Computed values

α-Si3N4 [P31c]; HSE06@PBE; calculated energy gap: 6.1 eV; vs measured: optical gap = 5.6 eV (powder, diffuse reflectance edge)
Hg<sub>2</sub>ZnTe<sub>3</sub> [C2], [001] axis strained uniaxially by +0.5%; PBE0@PBE; calculated energy gap: 1.4 eV
Mg<sub>3</sub>ZnO<sub>4</sub> [Imm2], [100] axis strained uniaxially by -1%; rSCAN; calculated energy gap: 3.0 eV
GaAlAs<sub>2</sub> [P3m1]; GW (G0W0 from PBE); calculated energy gap: 1.5 eV
WMoSe3Te [P3m1]; HSE06@PBE; calculated energy gap: 1.1 eV
MgZnS2 [Cm], -1.2% biaxial strain in the (001) plane; PBE; calculated energy gap: 2.7 eV
Zn<sub>3</sub>TeO<sub>6</sub> [R3], at the lattice parameters of Ni<sub>3</sub>TeO<sub>6</sub>; HSEsol; calculated energy gap: 3.4 eV
Sr2InTaN4 [C2/m]; PBEsol; calculated energy gap: 0.5 eV
CdCrO<sub>2</sub> [P2<sub>1</sub>/m]; revPBE; calculated energy gap: 0.0 eV
AgCu<sub>2</sub>Sn [Pmm2]; PBEsol; calculated energy gap: 0.0 eV
Cd<sub>2</sub>Hg<sub>4</sub>S<sub>3</sub>Te<sub>3</sub> [P3m1]; PBEsol+D3(BJ); calculated energy gap: 0.0 eV
Ta<sub>3</sub>Al<sub>3</sub>C<sub>5</sub> [P6<sub>3</sub>/mmc], at 20 gigapascals; LAK; calculated energy gap: 0.0 eV
W<sub>6</sub>RhPt [P4/mmm], (001)-plane biaxial strain: -2%; PBEsol; calculated energy gap: 0.0 eV
zinc-blende GaP [F-43m]; GW (G0W0 from PBE); calculated energy gap: 2.2 eV; vs measured: band gap = 2.26 eV (zinc blende, indirect)
Mo<sub>3</sub>InTe<sub>3</sub> [P6<sub>3</sub>/m], [11-20] axis strained uniaxially by +1%; HSE06; calculated energy gap: 0.0 eV; vs measured: unstrained Mo3InTe3 (P63/m): band gap = 0 eV (a metal, no gap)
LiMg6GaO8 [P4/mmm]; PBEsol+U; calculated energy gap: 2.3 eV
SnGeSSe, free-standing 2D crystal; HSE06@PBE (remark: doubtful: the k-points may have missed a band edge, or a crossing of bands); calculated energy gap: 1.3 eV
V<sub>3</sub>ZrSe<sub>6</sub>Te<sub>2</sub> [Pm]; PBE+D3(BJ); calculated energy gap: 0.0 eV
InAlSb<sub>2</sub> [P3m1]; SCAN; calculated energy gap: 0.5 eV
ZrSi<sub>4</sub>C<sub>5</sub> [R3m]; PBE; calculated energy gap: 1.0 eV
Ni<sub>3</sub>InBi [P-6m2]; LDA; calculated energy gap: 0.0 eV
AlBN<sub>2</sub> [P3m1], at 4 gigapascals; PBE0@PBE; calculated energy gap: 6.2 eV
In<sub>2</sub>SeS [P-6m2], [11-20] axis strained uniaxially by -1%; HSE06; calculated energy gap: 1.2 eV
Na<sub>2</sub>MnNiO<sub>4</sub> [I-4m2], (100)-plane biaxial strain: -0.8%; PBEsol; calculated energy gap: 0.0 eV